Formula  Symmetry  Case  expt.  Functional  Remark  Average volume per atom [Å3/atom]
MnFeZrGe2  I-4m2  under biaxial strain of +1% in the (110) plane  -  CHGNet 0.3.0 (machine-learned potential)  -  15.4
CaO6Br2  C2/c  -  -  AM05  -  14.6
Li2Al  Cmcm  -  -  PBEsol  -  16.4
face-centered cubic argon  -  -  -  PET-OMat-S+D3(BJ) (machine-learned potential)  -  39.1
Bi4Se3Te3  R3m  -  -  BEEF-vdW  -  34.4
CaTiRhP2  I-4m2  -  -  PBEsol  -  16.5
lithium hexafluorostannate  P321  -  -  PBEsol  -  11.5
V3Nb  Cmcm  -  -  PBEsol  -  14.1
Pb3SeO6  R-3  -  -  r2SCAN  doubtful: two programs disagree under PBEsol  14.6
TiCu3Al  Cmcm  -  -  r2SCAN  -  13.0
LuSnO  P4/nmm  -  -  HSE12s  -  19.4
6R-tantalum(IV) selenide  -  ε_[11-20] = +0.5%, uniaxial  unstrained TaSe2 (P63/mmc): volume = 21.75 Å³/atom (diffraction)  r²SCAN+D3(BJ)  -  22.0
CsH5P2O8  P-1  -  volume = 12.22 Å³/atom (diffraction)  PBEsol  -  12.2
MnInAsSe  R3m  -  -  SevenNet-0 (machine-learned potential)  not the ground state  27.9
ZrMoWO8  Cm  at 3 GPa  -  MACE-MPA-0 (machine-learned potential)  -  14.7
barium indium oxide  Ima2  ε_[010] = -2%, uniaxial  unstrained Ba2In2O5 (Ima2): volume = 16.97 Å³/atom (diffraction)  PBEsol  -  16.7
V3N  P6322  -  -  MACE-MPA-0 (machine-learned potential)  -  11.7
LaGa  Pm-3m  -  -  r²SCAN+SOC  -  26.8
TiMn2Fe5  I4/mmm  -  -  MACE-MPA-0 (machine-learned potential)  -  11.6
AgCuCdSiTe4  I-4  +0.8% biaxial strain in the (001) plane  -  HSE06  -  30.1
W4CoAl3  Cm  -  -  PBEsol  -  14.5
CuAgP2O4  P1  -  -  PBEsol  -  14.7
C6H5N3OS  P21  at 6 GPa  -  rVV10  -  8.5
LiMgPdSn-type CrFeCoGe  -  under biaxial strain of +1.6% in the (001) plane  -  r²SCAN+rVV10  -  11.4